Computed values

We ran PET-MAD-S 1.6 (machine-learned potential) on CdSnSSe [R-3m] and found that its c44 is 28.03 GPa, its ν_H is 0.325, its longitudinal wave velocity of the polycrystalline aggregate is 3.939 km s⁻¹, its polycrystalline shear wave velocity is 2.006 km s⁻¹ and its Debye temperature from elastic constants is 233.1 K. We ran PBEsol on beta1-Cu3Al [Fm-3m] (+2% uniaxial strain along [001], other dimensions held) and found that its calculated E_gap is 0.00 eV. Experimentally, ScOBr (Pmmn) has a volume of 20.36 Å³/atom (293 K, diffraction). We ran BEEF-vdW on ScOBr [Imma] and found that its mean atomic volume is 21.8 Å^3/atom. When YVN2 [R-3m] is calculated with LDA, the in-plane ρλ product is 12.51 10⁻¹⁶ Ω m² and the ρλ figure of merit for c-axis transport is 16.34 10⁻¹⁶ Ω m². When In2AuSn2 [P3m1] is calculated with r2SCAN, the resistivity ρ at 300 K is 19.7 μΩ cm. We ran mBEEF on Mg3ZnO4 [Pm] and found that its mean atomic volume is 11.9 Å^3/atom. When K3VO4 [Imm2] is calculated with PET-OMat-S (machine-learned potential) (remark: without LO-TO splitting), the ω_max(Γ) is 821 cm^-1. We ran HSEsol on W2Ti2Ge3Si5 [P4mm] and found that its calculated E_gap is 0.00 eV.